First-principles data

Q: What does r2SCAN+DMFT at 600 K with a fixed double counting, paramagnetic give for Li2Mn2GaTe5 [P1, #1] (double counting: fixed, kelvin: 600)?
A: The paramagnet's gap by DMFT is 0.0 eV, the paramagnet's largest lasting local moment along one axis by DMFT is 4.31 μB and the largest instantaneous local moment along one axis by DMFT is 4.38 μB.

Task: estimate the r2SCAN result for Ti3CrMn2C [Fd-3m, #227].
Answer: magnetic moment 0.3 μB per atom

Task: estimate the r2SCAN+rVV10 result for the (001) surface of Si4SO10 [C2].
Answer: surface energy 0.1 J/m²

Task: estimate the r2SCAN result for Cs2SiSb2 [Ibam, #72].
Answer: formation energy -0.5 eV per atom

Task: estimate the r2SCAN result for Cu2SiO5 [P-1].
Answer: magnetic moment 0.0 μB per atom

Task: estimate the HSE06 result for Ba3Re2O7 [Cmcm, #63].
Answer: calculated least direct gap 2.11 eV, density 8.58 g/cm³ and energy above competing phases 47 meV/atom

Q: What does r2SCAN give for Cu2HfO3 [R3c, #161]?
A: The density is 7.31 g/cm³, the energy above competing phases is 112 meV/atom and the cohesive energy is 5.82 eV/atom.

Q: What does r2SCAN+U give for YCo(BO3)2 [R-3]?
A: The density is 4.53 g/cm³ and the energy above competing phases is 49 meV/atom.

Task: estimate the r2SCAN result for GaHf2O4 [P1, #1].
Answer: magnetic moment 0.0 μB per atom

Q: What does r2SCAN give for Sr2Cu3Co2N3 [P4/nmm, #129]?
A: The formation energy is -0.2 eV per atom.

When FeVO4 (P-1) is measured, the ordered moment is 4.51 μB (for Fe, the largest of three sites, along the ellipse's major axis, at 2 K, by neutron diffraction).
Q: What does HSE06 give for FeVO4 [Cmcm]?
A: The largest atomic moment is 4.04 μB, the magnetisation is 0.00 T and the lead of parallel spins over the best other order is -19 meV per magnetic atom.

Q: What does r2SCAN+rVV10 give for Cu2Bi [Fm-3m, #225]?
A: The density is 9.48 g/cm³, the cohesive energy is 3.20 eV/atom and the states at Fermi level is 0.351 per eV per atom.

Task: estimate the r2SCAN result for Zn3WO6 [Pna21, #33].
Answer: calculated least direct gap 2.70 eV

Q: What does r2SCAN give for Sn2Si [P21/m, #11]?
A: The formation energy is 0.1 eV per atom.

Task: estimate the r2SCAN+U result for CaMnO(SeO3) [P1, #1].
Answer: magnetic moment 0.1 μB per atom

Task: estimate the r2SCAN result for LaVAl2 [R-3m, #166].
Answer: density 4.23 g/cm³, energy above competing phases 203 meV/atom, cohesive energy 4.18 eV/atom and states at Fermi level 0.45 per eV per atom

Q: What does r2SCAN+rVV10 give for ScSbN [P21/m, #11]?
A: The magnetic moment is 0.0 μB per atom.

Q: What does r2SCAN give for a (10-10)-oriented Cr3Al2Ge surface [P-3m1, #164]?
A: The surface energy is 1.3 J/m².

Q: What does r2SCAN+rVV10 give for YCu5S4 [P21/c]?
A: The density is 5.33 g/cm³, the energy above competing phases is 30 meV/atom and the cohesive energy is 4.49 eV/atom.

Q: What does r2SCAN give for Y2Ge2VN5 [P-421m, #113] (without spin polarization)?
A: The calculated band gap is 1.4 eV.

Task: estimate the r2SCAN result for Na3Os2Sb5 [P1, #1].
Answer: magnetic moment 0.0 μB per atom

Task: estimate the r2SCAN+U result for clinopyroxene SrMnGe2O6.
Answer: shear modulus 49 GPa and Young's modulus 126 GPa

Task: estimate the r2SCAN+rVV10 result for MnPt2AsF3 [Imma].
Answer: formation energy -1.6 eV per atom

Q: What does r2SCAN give for AlB [C2/m, #12]?
A: The density is 2.85 g/cm³, the energy above competing phases is 32 meV/atom, the cohesive energy is 4.91 eV/atom and the states at Fermi level is 0.19 per eV per atom.

Task: estimate the r2SCAN result for Ba3IrO6 [P63/mmc, #194].
Answer: formation energy -2.2 eV per atom

Task: estimate the r2SCAN result for Cu3ScO3 [P63/mcm, #193].
Answer: formation energy -1.5 eV per atom

Q: What does r2SCAN+U give for GaV2O5 [P-1]?
A: The volume is 10 Å³ per atom.

Q: What does r2SCAN give for orthorhombic SrHfO3 [Pnma, #62]?
A: The volume is 14 Å³ per atom.

Task: estimate the r2SCAN+rVV10 result for WSb2F [P3, #143].
Answer: formation energy -0.8 eV per atom

Task: estimate the HSE06 result for BiInO3 [Pbam, #55].
Answer: calculated band gap 3.8 eV

Task: estimate the r2SCAN result for HfZrWAu [P4/nmm, #129].
Answer: density 14.17 g/cm³, energy above competing phases 122 meV/atom, cohesive energy 6.12 eV/atom and states at Fermi level 0.74 per eV per atom

Task: estimate the r2SCAN result for Li5BiO [Cmcm, #63].
Answer: volume 16 Å³ per atom